First-principles data

r2SCAN meta-GGA gives CdSiN2 in R3m a volume of 12.2 Å³ per atom.
PW91 predicts that Pt2NiCu9 in P4/mmm, no. 123 has a volume of 12.4 Å³ per atom.
r2SCAN meta-GGA predicts that RuPdGe2 in Pmn21 (-1.5% biaxial strain in the (100) plane) has a volume of 15.1 Å³ per atom.
In the lab, Ni (Fm-3m) shows a volume of 10.94 Å³/atom (293 K, diffraction). rSCAN gives bcc Ni a volume of 10.5 Å³ per atom.
DFT (PBE) predicts that NiO2 in Fd-3m, no. 227 has a volume of 10.6 Å³ per atom.
DFT (PBEsol) predicts that Ga2AlNAs2 in Cm has a volume of 18.2 Å³ per atom.
SevenNet-0+D3(BJ) (machine-learned potential) predicts that Sb2STe2 in Cm, no. 8 (at a pressure of 4.5 GPa) has a volume of 25.9 Å³ per atom.
DFT (PBE) predicts that AlB2-type NbB2 in P6/mmm, no. 191 (at a pressure of 5 GPa) has a volume of 9.1 Å³ per atom.
r2SCAN meta-GGA gives Ti3AlN in Pm-3m, no. 221 (under biaxial strain of +1.5% in the (001) plane) a volume of 14.1 Å³ per atom.
DFT (PBEsol) predicts that GeSi5 in Cm, no. 8 has a volume of 21.9 Å³ per atom.
Measurements on unstrained LiC (Immm) find a volume of 11.99 Å³/atom (diffraction). PBE+D3 predicts that LiC in Immm, no. 71 (under biaxial strain of -2.4% in the (001) plane) has a volume of 11.1 Å³ per atom.
MACE-MPA-0 (machine-learned potential) gives Li2TaNbO6 in C2/m, no. 12 a volume of 12.6 Å³ per atom.
PET-OMAD-S (machine-learned potential) predicts that Li2Ag3In3 in Cm, no. 8 (under biaxial strain of -1.5% in the (001) plane) has a volume of 17.7 Å³ per atom.
In experiments on AlSb (F-43m), the volume is 28.86 Å³/atom (diffraction). DFT (PBE) gives AlSb in F-43m a volume of 30.1 Å³ per atom.
DFT (PBEsol) predicts that In3GaP4 in Pmmm, no. 47 (at a pressure of 4.5 GPa) has a volume of 18.6 Å³ per atom.
DFT-LDA predicts that WSe3 in Pm-3m has a volume of 28.5 Å³ per atom.